DFT results

At the r2SCAN+U level, In4 O14 Re1 V3 (R-3m) shows an average volume per atom of 11 A^3/atom.
At the r²SCAN level, Y4Fe3PdO12 (P21/c) shows an E_f of -2.6 eV atom⁻¹.
At the the learned potential PET-OMat, at its own relaxed structure and not DFT's level, Tb2Ir2CuAl (C2/m) shows a MLIP-relaxed volume of 17.84 A^3/atom, a ML-potential energy of formation for structures optimised with the same potential of -0.737 eV atom⁻¹ and a ML-potential decomposition energy (negative if stable, all structures relaxed with the same potential) of 44 meV atom⁻¹.
According to an optimally tuned hybrid (PBE-based, with a spin-orbit correction), La1 N1 Te1 Zn1 (P63mc) has an offset of the lowest direct gap above the band gap, calculated with the optimally tuned hybrid of 0.10 eV.
According to r2SCAN+rVV10, (NH4)2HAsO4 (P21/c) has a net spin moment of 0.0 μB per atom.
According to r2SCAN+U+rVV10, vanadium oxydibromide (C2/c) has an E_f of -1.4 eV atom⁻¹.
At the r2SCAN+U level, Ni1 O6 Sr2 Ta1 (I4/m) (remark: the magnetic order is undecided) shows a largest atomic magnetic moment of 1.09 μB, a J_s of 0.00 T, a magnitude of the spin polarisation P at the Fermi energy of 0.0 % and a lowest energy among non-FM spin configurations, referenced to FM of 0.0 meV per magnetic atom.
At the r²SCAN level, NdSF (P4/nmm) (remark: 4f moments left out) shows a net spin moment of 0.0 μB per atom.
At the r²SCAN level, As1 Eu1 Rh1 (I41md) shows an E_f of -1.1 eV atom⁻¹.
At the r²SCAN level, Ge1 Li2 Sr1 (Pmmn) shows an E_f of -0.5 eV atom⁻¹.
According to HSE, Cd1 K1 Sc1 Te3 (R3m) has a calculated energy band gap of 1.7 eV.
At the r2SCAN+rVV10 level, Bi1 Cu1 O4 Pd1 (C2/c) (remark: the magnetic order is undecided) shows a largest atomic magnetic moment of 0.22 μB, a J_s of 0.04 T, a magnitude of the spin polarisation P at the Fermi energy of 51 % and a lowest energy among non-FM spin configurations, referenced to FM of 2 meV per magnetic atom.
According to r2SCAN+rVV10, NaLi2Zn3P3 (R3m) (no spin) has an E_f of -0.5 eV atom⁻¹.
At the r²SCAN level, Fe4 Se5 Te1 (P1) shows an E_f of -0.3 eV atom⁻¹.
At the r2SCANh level, K1 La1 O4 Tc1 (P4/nmm) shows a r²SCANh bandgap E_g of 2.29 eV and an offset of the lowest direct bandgap above the fundamental bandgap with the r2SCANh hybrid functional of 0.00 eV.
At the r2SCAN+U level, RbKMnCl5 (P4/nmm) shows an average volume per atom of 29 A^3/atom.
At the HSE level, lithium fluoride (R3m) shows a net spin moment of 0.0 μB per atom.
According to GGA-PBE, full-Heusler GdPd2Bi has an average volume per atom of 21 A^3/atom.
At the the RPA on formation and cohesion (on PBEsol's orbitals) level, Ba3TiO5 (I4/mcm) (remark: from hcp Ti) shows an energy of formation from the elements within the RPA of -3.12 eV atom⁻¹.
At the r²SCAN level, Al2 Ni2 Pt1 Zn1 (P-3m1) (ISPIN = 1) shows a bulk modulus B_0 of 182 GPa.
At the r²SCAN level, Co1 Cu1 F6 (R-3) shows a calculated minimum direct band gap of 0.83 eV.
At the r2SCANh level, Ba1 Cd1 O2 (R-3m) shows a net spin moment of 0.0 μB per atom.
At the r2SCAN+rVV10 level, Ba1 Li1 O4 V1 (I-4) shows an E_f of -2.9 eV atom⁻¹.
At the r2SCAN+rVV10 level, Y2Bi4Se9 (P-3m1) shows a crystallographic density D_x of 6.61 g/cc, an energy relative to competing phases of 28 meV atom⁻¹ and a cohesive energy E_c of 3.87 eV atom⁻¹.
At the r2SCAN+rVV10 level, Ce1 O1 P1 (Cmce) shows a crystallographic density D_x of 5.96 g/cc, an energy relative to competing phases of 73 meV atom⁻¹, a cohesive energy E_c of 6.08 eV atom⁻¹ and a density of states at the Fermi level of 0.35 per eV per atom.
At the r2SCAN+U+rVV10 level, lithium manganese(III) oxide (Pnma) shows a largest atomic magnetic moment of 3.29 μB, a J_s of 0.00 T and a lowest energy among non-FM spin configurations, referenced to FM of -48 meV per magnetic atom. As measured, LiMnO2 (Pmmn) has an ordered moment of 3.69 μB (for Mn, 11 K, neutron powder diffraction).
According to r²SCAN, Au2 Mg1 Mn1 (Fm-3m) has an average volume per atom of 17 A^3/atom.
According to r²SCAN, F7 Na1 W1 (Cm) has an E_f of -2.9 eV atom⁻¹.
According to r²SCAN, Cr2 Ir1 Si2 V3 (Pmm2) (ISPIN = 1) has an average volume per atom of 12 A^3/atom.
At the r²SCAN level, Ni2 Pb1 Sb1 (P-6m2) shows a net spin moment of 0.0 μB per atom.
At the r²SCAN level, ThRhP (P-3m1) shows a calculated energy band gap of 0.0 eV.
At the r2SCAN+rVV10 level, Sr2CrCl6 (P-1) shows an average volume per atom of 27 A^3/atom.